First-principles data

compound	space group	system	method	remark	result	expt.
MgBi2Te4	-	Zr substituting for Bi in a sheet, 1 in 8	MACE-MPA-0 (machine-learned potential)	-	substitution energy E_sub -1.3 eV	-
ordered Na₀.₅Li₀.₅FeP	P4mm	-	AM05	-	density of states within about 0.4 eV of the Fermi energy 0.546 states/eV per atom	-
ScZrTaO6	P42nm	neutral Zr-on-Ta antisite, 36-atom cell	r2SCAN	-	average nearest-neighbor outward relaxation at the defect site 0.091 Å; maximum host-atom displacement 0.111 Å	-
Ag15InSn4	P4/mmm	neutral Sn-on-Ag antisite (site 4 of 6), 40-atom cell, from the pure elements	BEEF-vdW	doubtful: it includes the strain energy of another functional's geometry	E_form 0.8 eV	-
Mg₃ZrIr₄	P4/mmm	Vac_Zr⁰, 32 atoms per supercell	PBEsol	-	density of states within about 0.4 eV of the Fermi energy 0.600 states/eV per atom	-
CaRuAsF	P4/nmm	-	PBEsol+DMFT	-	largest lasting magnetic moment of any d shell in the paramagnetic regime 0.090 μB; instantaneous d-shell moment (maximum over sites) 1.444 μB; ratio of the quasiparticle effective mass to the band mass 1.153	-
Mn₃Ge₂ (10-11) surface	R-3m	12.6 Å thick layer	PBEsol	doubtful	surface energy γ 1.6 J/m2	-
CoNi₅ (110) surface	P4/mmm	3.5 Å thick layer	HSE12	doubtful: the run may have ended in a false, metastable or unconverged electronic or spin state	density of states within about 0.2 eV of the Fermi energy 0.131 states/eV per atom; spin polarization near E_F 51.11 %; maximum site-projected spin moment 2.340 μB	-
TiCuAl2	R-3m	-	PET-OMAD-S (machine-learned potential)	-	elastic constant C44 62.71 GPa; Hill-averaged Poisson ratio 0.301; polycrystalline longitudinal elastic wave velocity v_l 5.979 km/s; shear sound speed (polycrystalline) 3.188 km/s; θ_D from elastic constants 431.2 K	-
weberite-type Na₂NiCrF₇	-	Vac_F⁰ (next to 1 Cr), 44 atoms per supercell	PBEsol+DMFT	not the ground state	largest lasting magnetic moment of any d shell in the paramagnetic regime 3.909 μB; instantaneous d-shell moment (maximum over sites) 3.945 μB	-
LuY₂Fe₃Co₆	R-3m	-	SevenNet-0 (machine-learned potential)	-	modulus of rigidity (Hill average) 31.79 GPa; Hill Young's modulus E_H 85.93 GPa; elastic constant C11 139.6 GPa; elastic constant C12 73.18 GPa; elastic constant C13 73.18 GPa; elastic constant C33 151.3 GPa	-
ScHfCuGa	F-43m	Vac_Hf⁰, 32 atoms per supercell	r²SCAN+D3(BJ)-ATM	-	density of states within about 0.4 eV of the Fermi energy 0.620 states/eV per atom; spin polarization near E_F 6.45 %; net spin magnetic moment per cell 4.893 μB; maximum site-projected spin moment 0.341 μB	-
HfNAt	-	C_N in a sheet, 1 out of 8	LDA	doubtful: it includes the strain energy of another functional's geometry	substitution energy E_sub 4.1 eV	-
Ga (010) surface	Cmcm	4.0 Å thick layer	LDA+SOC	doubtful	density of states within about 0.2 eV of the Fermi energy 0.676 states/eV per atom	-
ZrMoN	P4/nmm	(100) surface, 4.8 Å film	LDA	-	work function Φ 3.8 eV	-
PdNi₅ (11-20) surface	P-6m2	6.3 Å thick layer	r2SCAN	-	work function Φ 4.5 eV	-
Cr₂TeO₆	-	(001) film, around 9 angstroms thick, outermost oxygen swapped out for sulfur	LDA	-	E_vac − E_VBM 5.5 eV	-
Fe₃Co₂PtNi₆	Pmm2	Fe_Pt⁰, 48-atom host supercell, chemical potentials taken from the elemental phases	r2SCAN	-	E_form 0.7 eV	-
YNi3Si2	P6/mmm	-	PET-OMat-S (machine-learned potential)	-	volume 14 Å3/atom	-
WC-type ZrSe	-	-	r2SCAN	-	unit-cell edge length a 3.579 Å; cell length c 3.627 Å; ρ_calc 7.021 g/cc; average nearest-neighbor distance ⟨d_NN⟩ 2.750 Å; mean Se–neighbor distance (6 nearest neighbors) 2.750 Å	-
Ag₂AlTe₃ (010) surface	Cc	6.6 Å thick layer	HSE06	doubtful: it includes the strain energy of another functional's geometry	surface energy γ 0.3 J/m2	-
Co₁₆Ga₁₅Ni	Fm-3m	-	MS-B86bl	-	density of states within about 0.4 eV of the Fermi energy 0.578 states/eV per atom	-
Pd₂B (110) surface	Pnnm	6.9 Å thick layer	vdW-DF	-	work function Φ 4.3 eV	-
Mg₂Zn₄Se₄STe	Cm	-	OFR2	doubtful: it includes the strain energy of another functional's geometry	ΔE_f -0.9 eV atom⁻¹	-
γ-ZrH (101) surface	-	10.8 Å thick layer	r²SCAN+rVV10	-	theoretical band gap 0.0 eV	-
TiV₂Mo (110) surface	Fm-3m	8.6 Å thick layer	r2SCAN	-	density of states within about 0.2 eV of the Fermi energy 1.603 states/eV per atom	-
LiInS₂	Pna2₁	-	GW (G₀W₀@r²SCAN)	-	theoretical lowest direct bandgap 3.769 eV	band gap = 3.57 eV (orthorhombic)
tetragonal BaMoO₄ (001) surface	-	9.5 Å thick layer	LDA	-	theoretical lowest direct bandgap 3.995 eV	bulk BaMoO4 (I41/a): band gap = 4.43 eV (Urbach fit of absorption edge)
CdSnZnO₃	P2₁/m	Zn_Cd⁰, 24 atoms per supercell	r²SCAN+D3(BJ)	-	average nearest-neighbor outward relaxation at the defect site -0.212 Å; maximum host-atom displacement 0.262 Å	-
Sr₂MnS₂F₂	P-4m2	Mn_Sr⁰, 28-atom host supercell, chemical potentials taken from the elemental phases	MS1	doubtful: it includes the strain energy of another functional's geometry	E_form 4.1 eV	-
CrZn₄ (110) surface	I4/m	12.6 Å thick layer	PBEsol	-	density of states within about 0.2 eV of the Fermi energy 0.392 states/eV per atom; spin polarization near E_F -13.05 %; maximum site-projected spin moment 3.230 μB	-
MgCdZn2Se4	Pmm2	In substituting for Mg, 1 in 4	r2SCAN	-	unit-cell edge length a 4.135 Å; cell length b 4.151 Å; cell length c 11.89 Å; avg. dopant–NN distance (4 neighbors) 2.716 Å; ΔV_atom/V_atom 1.841 %	-